- ScGe₂SbSe₅ (P3m1), -1.5% equibiaxial strain in (0001): r²SCANh calculated band gap 0.90 eV
- intermetallic LiAg₂ (Fd3̄m), +2% equibiaxial strain in (001): MACE-MPA-0 (machine-learned potential) volume 20.6 Å³/atom
- hafnium titanium nitride Hf₃TiN₄ (Pm3̄m), under uniaxial strain of +1.5% in the [111] direction: r2SCAN volume 11.2 Å³/atom
- HfSc3N4 (Pm-3m), -1.5% uniaxial strain along [001]: revPBE density of states within about 0.2 eV of the Fermi level 0.149 states/eV per atom, energy relative to the unstrained cell 3.436 meV/atom, uniaxial stress, positive in tension -6.489 GPa
- Cd4HgS5 (P63mc): PBEsol volume 25.0 Å³/atom
- barium lead tin oxide BaPbSn₂O₆ (P4/mmm), ordering with P4/mmm symmetry, 67% of pairs unlike: PET-OMat-S (machine-learned potential) energy relative to the Fm-3m order 1.429 meV/atom
- Na₂AgSbO₄ (P6̄m2): PBE calculated band gap 0.00 eV
- intermetallic LaGa₂ (P6/mmm), at the lattice parameters of SrGa₂: PBE density of states within about 0.2 eV of the Fermi level 0.577 states/eV per atom, mean Fermi velocity 4.736 10⁵ m/s
- cubic perovskite CaSnO₃: HSE06@PBE calculated smallest direct gap 4.021 eV
- kyanite (Al₂SiO₅): PBEsol volume 9.2 Å³/atom [experimental value: volume = 9.19 Å³/atom (diffraction)]
- V₂SSe₂ (P3̄m1), under 1 GPa pressure: PBE+D3(BJ) lattice constant a 3.549 Å, lattice constant c 9.749 Å, density 4.558 g/cm³, mean distance to the nearest neighbour 2.268 Å, shortest distance from S to its first shell of neighbours 2.163 Å, longest distance from S to its first shell of neighbours 2.163 Å
- cerium ruthenium silicide CeRu₂Si₂ (I4/mmm): r2SCAN volume 16.9 Å³/atom [experimental value: volume = 17.15 Å³/atom (diffraction)]